Simulation summary

Task: estimate the DFT (PBE) result for Rh-site Fe (8-fold site) in Al6CoRh3Ru2 (space group Pmmm) (16.7% Fe doping).
Answer: density of electronic states g(E) within roughly 0.4 eV on either side of the Fermi level 0.416 states/eV per atom, degree of spin polarisation around EF -29.19 %, total spin moment ms of the cell 1.867 μB and maximum spin magnetic moment on a single atom 1.673 μB

Task: estimate the DFT (PBE) result for a sheet of WO2 (space group R3m) (4 layers).
Answer: theoretical lowest direct bandgap 1.605 eV

Task: estimate the DFT (PBE) result for a ferric sulfide(0001) slab (space group R-3c) (t_film = 11.7 Å) (remark: doubtful).
Answer: vacuum work function 4.92 eV

Q: What does DFT (PBEsol) give for the (001) surface of scheelite-type PbWO4 (space group I41/a) (6.0 Å film)?
A: The electron affinity χ is 3.48 eV.

Task: estimate the DFT (PBEsol) result for Ni-site Co in nickel disilicide (space group Fm-3m) (25% Co doping).
Answer: a-axis length 5.354 Å, mean distance between the dopant and its 8 nearest neighbours 2.301 Å and ΔV/V (per-atom volumes) -2.002 %

Q: What does DFT (PBE) give for an AlMoTi2(110) slab (space group Fm-3m) (t_film = 6.7 Å)?
A: The density of electronic states g(E) within roughly 0.2 eV on either side of the Fermi level is 1.114 states/eV per atom.

Q: What does DFT-LDA give for Se6Sn2Ti (space group C2/m) (remark: doubtful: it includes the strain energy of another functional's geometry)?
A: The E_form is -0.59 eV per atom.

Task: estimate the HSE06@PBE result for a PbSeSnTe(11-20) slab (space group R3m) (t_film = 8.8 Å).
Answer: theoretical lowest direct bandgap 1.201 eV

Q: What does DFT (PBE) give for the (11-20) surface of CuCrS2 (space group R3m) (5.2 Å film)?
A: The maximum spin magnetic moment on a single atom is 2.907 μB.

Q: What does DFT-LDA give for H16AsP3F4 (space group Cm) (remark: doubtful: it includes the strain energy of another functional's geometry)?
A: The E_form is -0.60 eV per atom.

Q: What does DFT-LDA give for a sheet of BN (space group P-6m2) (1 layer)?
A: The E_form is -1.51 eV per atom.

Task: estimate the DFT (PBE) result for Ti-site Nb in titanium aluminide (space group C2/m) (1 out of 18).
Answer: density of electronic states g(E) within roughly 0.4 eV on either side of the Fermi level 0.681 states/eV per atom

Task: estimate the HSE06 hybrid DFT result for Cu2Hf4LiNaSe10 (space group Amm2).
Answer: theoretical VBM–CBM gap 1.24 eV

Q: What does DFT (PBE) give for NbSnS2 (space group P63/mmc) (remark: doubtful)?
A: The density of electronic states g(E) within roughly 0.4 eV on either side of the Fermi level is 0.319 states/eV per atom.

Q: What does DFT (PBEsol) give for As-site Si (site 1 of 2) in As2CdHfO8 (space group I-4m2) (1 out of 6)?
A: The a-axis length is 6.871 Å, the unit-cell edge length c is 6.167 Å, the mean distance between the dopant and its 4 nearest neighbours is 1.651 Å and the ΔV/V (per-atom volumes) is -1.176 %.

Q: What does DFT-LDA give for the neutral Zn vacancy (site 1 of 5) in zinc sulphide (space group Cm) (30-atom simulation cell)?
A: The total spin moment ms of the cell is 0.078 μB and the maximum spin magnetic moment on a single atom is 0.013 μB.

Q: What does r2SCAN+rVV10 give for Cd-site Mg in wurtzite cadmium sulphide (1 out of 18) (remark: doubtful: it includes the strain energy of another functional's geometry)?
A: The energy of substitution is -1.72 eV.

Q: What does r2SCAN+rVV10 give for a 2D sheet of chromium silicon telluride (space group R-3) (2-layer)?
A: The electron affinity χ is 4.47 eV.

Task: estimate the DFT-LDA result for gahnite (zinc aluminate).
Answer: V/N 9.2 Å3/atom
In the lab, it shows a volume of 9.44 Å³/atom (diffraction).

Q: What does DFT (PBE) give for TiReGe (space group P31m)?
A: The a-axis length is 6.949 Å and the unit-cell edge length c is 3.282 Å.

Task: estimate the r2SCAN meta-GGA result for K2NaSbS4 (space group I-42m).
Answer: transverse elastic wave velocity in the polycrystal 1.650 km s⁻¹ and elastic Debye temperature θD 184.1 K

Task: estimate the DFT (PBEsol) result for Ni substituting for Au (next to 2 Cu, 3 In and 3 Sn) in Au2Cu2In3Sn (space group P3m1) (25% Ni).
Answer: a-axis length 4.151 Å, unit-cell edge length c 10.38 Å, mean distance between the dopant and its 8 nearest neighbours 2.589 Å and ΔV/V (per-atom volumes) -3.263 %

Q: What does DFT (PBEsol) give for Si substituting for B in PbB2GeO6 (space group R-3) (1 in 8) (remark: doubtful)?
A: The energy of substitution is 1.63 eV.

Task: estimate the DFT (PBE) result for a neutral Si vacancy (site 1 of 6) in GeSi11 (space group C2) (36-atom cell) (remark: doubtful: the moment doesn't fit the electron count, so bands are partly filled on this k-mesh).
Answer: theoretical electronic gap between occupied and empty levels 0.000 eV

Task: estimate the PBE+D3(BJ) result for a sheet of WTe2 (space group Pmn21) (2 layers).
Answer: cleaving energy 0.59 J/m2

Q: What does DFT (PBEsol) give for In substituting for Zn in a sheet of ZnGa2S4 (1 in 4) (remark: doubtful)?
A: The energy of substitution is 0.73 eV.

Task: estimate the PBE+D3(BJ) result for GeIn2O7Si (space group Imma) (remark: doubtful: it includes the strain energy of another functional's geometry).
Answer: E_form -1.97 eV per atom

Q: What does DFT (PBEsol) give for CdPb3Se2Te2 (space group R3m)?
A: The a-axis length is 4.358 Å and the unit-cell edge length c is 42.42 Å.

Task: estimate the AM05 result for Ca2Ge2Sn (space group P4/mbm).
Answer: density of electronic states g(E) within roughly 0.4 eV on either side of the Fermi level 0.403 states/eV per atom

Q: What does WC give for a MoW(110) slab (space group P4/mmm) (t_film = 9.0 Å) (remark: doubtful: it includes the strain energy of another functional's geometry)?
A: The surface formation energy is 3.45 J/m2.

Task: estimate the PBE+D3(BJ) result for S2SeTeV2 (space group P3m1).
Answer: density of electronic states g(E) within roughly 0.4 eV on either side of the Fermi level 0.589 states/eV per atom, degree of spin polarisation around EF -23.93 % and maximum spin magnetic moment on a single atom 0.771 μB

Q: What does DFT (PBEsol) give for an alpha-quartz beryllium fluoride(0001) slab (t_film = 7.0 Å)?
A: The surface formation energy is 0.88 J/m2.